Simulation summary

vdW-DF2 predicts that Chevrel-phase Mo₃Te₄ has a calculated widest DOS gap near the Fermi level EF of 0.765 eV. Experiment gives it a band gap of 0 eV (hR15, a metal, no gap).

GGA-PBEsol gives neutral palladium on the silver site in Ag₂PdF₆ (#162) (27-atom cell) a calculated widest DOS gap near the Fermi level EF of 0.276 eV and a calculated E_LUMO − E_HOMO of 0.000 eV.

HSE predicts that skippenite (Bi₂Se₂Te) has a calculated widest DOS gap near the Fermi level EF of 1.267 eV and a calculated E_LUMO − E_HOMO of 1.267 eV. Experimentally, Bi2Se2Te (alloy, R-3m) has a band gap of 0.25 eV (ARPES at 10-80 K).

GGA-PBEsol gives a neutral missing actinium atom in AcOH (#166) (24-atom cell) a calculated widest DOS gap near the Fermi level EF of 3.132 eV and a calculated E_LUMO − E_HOMO of 0.000 eV.

GGA-PBEsol predicts that lead incorporated on the titanium sublattice in perovskite calcium titanium oxide (#62) (1 in 8) has a calculated widest DOS gap near the Fermi level EF of 2.488 eV and a calculated E_LUMO − E_HOMO of 2.488 eV. When undoped CaTiO3 (perovskite, Pnma) is measured, the band gap is 3.49 eV (commercial sample).

HSE06+D3(BJ) gives chlorine incorporated on the tellurium sublattice (site 5 of 7) in Bi₂Sb₄S₂Te₇ (#156) (1 in 21) a calculated widest DOS gap near the Fermi level EF of 0.278 eV and a calculated E_LUMO − E_HOMO of 0.000 eV.

r2SCAN+rVV10 gives S substituting for O (site 1 of 4) in Zn2SiO4-V (Imma) (1 in 16) a calculated widest DOS gap near the Fermi level EF of 2.513 eV and a calculated E_LUMO − E_HOMO of 2.513 eV. Measurements on undoped Zn2SiO4 (willemite, R-3) find a band gap of 5.4 eV.

AM05 predicts that iron incorporated on the copper sublattice in rhombohedral beta-CuCNS (1 in 8) (remark: doubtful) has a calculated widest DOS gap near the Fermi level EF of 0.756 eV. Experimentally, CuCNS (β, R3m) has an optical gap of 3.6 eV (p-type, absorption edge at 345 nm, diffuse reflectance).

r²SCAN gives Te substituting for Al in 2H-CuAlO2 (P63/mmc) (1 in 8) a calculated widest DOS gap near the Fermi level EF of 1.521 eV and a calculated E_LUMO − E_HOMO of 0.000 eV.

B1WC gives C substituting for N (4-fold site) in NaLi2H3N2 (Pm) (1 in 8) a calculated widest DOS gap near the Fermi level EF of 1.637 eV, a calculated E_LUMO − E_HOMO of 1.637 eV, a cell spin magnetic moment of 1 μ_B and a maximum local spin moment of 0.398 μ_B.

r2SCAN+D4 predicts that sulfur incorporated on the tellurium sublattice in K₃TeH (#221) (1 in 8) has a calculated widest DOS gap near the Fermi level EF of 3.542 eV and a calculated E_LUMO − E_HOMO of 3.542 eV.

M08-HX predicts that Ga₂Sc₂GeO₈ (#12) has a calculated widest DOS gap near the Fermi level EF of 8.486 eV and a calculated E_LUMO − E_HOMO of 8.486 eV.

r²SCAN predicts that neutral arsenic on the indium site (site 1 of 4) in ordered InAs₀.₈₇₅Sb₀.₁₂₅ (#146) (32-atom cell) has a calculated widest DOS gap near the Fermi level EF of 0.214 eV and a calculated E_LUMO − E_HOMO of 0.214 eV.

AM05 gives chalcopyrite copper gallium disulfide a calculated widest DOS gap near the Fermi level EF of 1.162 eV and a calculated E_LUMO − E_HOMO of 1.162 eV. Experiment gives CuGaS2 (I-42d) a band gap of 2.38 eV (chalcopyrite, 298 K).

HSE predicts that the neutral phosphorus self-interstitial in ordered In₀.₁₂₅Al₀.₈₇₅P₀.₂₅As₀.₇₅ (#6) (32-atom cell) has a calculated widest DOS gap near the Fermi level EF of 0.270 eV and a calculated E_LUMO − E_HOMO of 0.000 eV.

r²SCAN predicts that bismuth incorporated on the indium sublattice in chalcopyrite copper indium diselenide (1 in 8) has a calculated widest DOS gap near the Fermi level EF of 0.276 eV and a calculated E_LUMO − E_HOMO of 0.276 eV. When undoped CuInSe2 (chalcopyrite, I-42d) is measured, the band gap is 1.04 eV (single crystal, 300 K, spectroscopic ellipsometry).

r2SCAN+rVV10 predicts that germanium incorporated on the silicon sublattice in Ba₃Fe₃Si₂NbO₁₄ (#150) (1 in 4) (remark: not the ground state) has a calculated widest DOS gap near the Fermi level EF of 1.800 eV and a calculated E_LUMO − E_HOMO of 1.800 eV.

HISS predicts that ordered Cd₀.₅Hg₀.₅S₀.₂₅Se₀.₇₅ (#156) has a calculated widest DOS gap near the Fermi level EF of 0.918 eV and a calculated E_LUMO − E_HOMO of 0.918 eV.

GW (G0W0@r2SCAN) gives the neutral barium self-interstitial in PtBa₄O₆ (#167) (44-atom cell) a calculated widest DOS gap near the Fermi level EF of 2.371 eV and a calculated E_LUMO − E_HOMO of 2.371 eV.

GW (G0W0@HSE06) gives HgAg₂GeSe₂Te₂ (#5) a calculated widest DOS gap near the Fermi level EF of 0.423 eV and a calculated E_LUMO − E_HOMO of 0.423 eV.

HSE predicts that HfBa₂Se₄ (#11) has a calculated widest DOS gap near the Fermi level EF of 2.961 eV and a calculated E_LUMO − E_HOMO of 2.961 eV.

optB88-vdW gives Sn substituting for Hg in cinnabar-type HgSe (P3221) (1 in 12) a calculated widest DOS gap near the Fermi level EF of 0.295 eV and a calculated E_LUMO − E_HOMO of 0.295 eV. In the lab, undoped HgSe (F-43m) shows a band gap of 0.0 eV (zero-gap material).

HSE predicts that In₅CsS₈ (#12) has a calculated widest DOS gap near the Fermi level EF of 2.316 eV and a calculated E_LUMO − E_HOMO of 2.316 eV.

r²SCAN gives AlGa₅P₆ (#115) a calculated widest DOS gap near the Fermi level EF of 1.823 eV and a calculated E_LUMO − E_HOMO of 1.823 eV.